monoclinic Hf2ZrSnSe8 [C2/m] was studied in rev-vdW-DF2, where its E_form equals -1.1 eV atom⁻¹. orthorhombic LuCuO3 [Pbcm] (+2.25% shear, axes [010] and [001]) was studied in PBEsol (remark: doubtful), where its effective mass of electrons equals 3.76 mₑ. Within GFN1-xTB (tight binding), monoclinic GaAl5P4As2 [Cm] is found to have a Debye temperature derived from elastic moduli of 403.6 K. Within PBEsol+D3, tetragonal CO2 [P4_2/mnm] (at p = 1.5 GPa) is found to have an atomic volume of 12 Å³ per atom. When CO2 (Pa-3) at ambient pressure is measured, the volume is 14.82 Å³/atom (150 K, diffraction). Within PET-OMAD-S (machine-learned potential), cubic CsTlNaYCl6 [F-43m] (remark: without LO-TO splitting) is found to have a highest Γ-point phonon frequency of 291 cm⁻¹. Within LDA, triclinic C2H7N3O2 [P-1] is found to have a m_h* (harmonic average over directions) of 3.694 mₑ. Within HSE06, tetragonal BaCdBiF [P4/nmm] (at the lattice parameters of BaMgBiF) is found to have a computed minimum direct band gap of 0.855 eV. orthorhombic KTi2F7 [Cmmm] was studied in r2SCAN+rVV10, where its density of states within about 0.2 eV of the Fermi energy equals 0.289 states/eV per atom, its spin polarization P close to the Fermi level equals 100 % and its largest single-site spin moment (m_max) equals 0.802 Bohr magnetons. monoclinic Mg2Pb2Zn3S7 [Cm] was studied in MACE-MPA-0 (machine-learned potential), where its lowest optical phonon frequency at Γ (imaginary shown as negative) equals 20.27 cm⁻¹. Within r2SCAN+rVV10, tetragonal CH4N2O [P-42_1m] (at p = 3 GPa) is found to have an effective mass of electrons of 0.73 mₑ. Within HSE06, rhombohedral In4Al3Sb7 [R3m] (biaxial ε_∥ = +1.5%, (0001) plane) is found to have a computed VBM–CBM gap of 0.8 eV. triclinic C38H40Cl6N6O2S2 [P-1] (at p = 1 GPa) was studied in AM05 (remark: doubtful), where its effective mass of electrons equals 0.99 mₑ. trigonal CoP2O6 [P-31m] was studied in HSE06 (remark: not the ground state), where its computed VBM–CBM gap equals 4.8 eV. Within LDA, monoclinic CI3F3Ge [C2/m] (remark: doubtful: it includes the strain energy of another functional's geometry) is found to have an E_form of -1.1 eV atom⁻¹. Within vdW-DF2, cubic Y4P3Bi [Pm-3m] is found to have a bulk modulus B_0 of 70 GPa. Within r2SCAN, orthorhombic YRuIr [Imma] (biaxial ε_∥ = -3.6%, (001) plane) (remark: doubtful: the average over energy may be far from the value at the Fermi level itself, and can even change the other way) is found to have a density of states within about 0.2 eV of the Fermi energy of 0.875 states/eV per atom.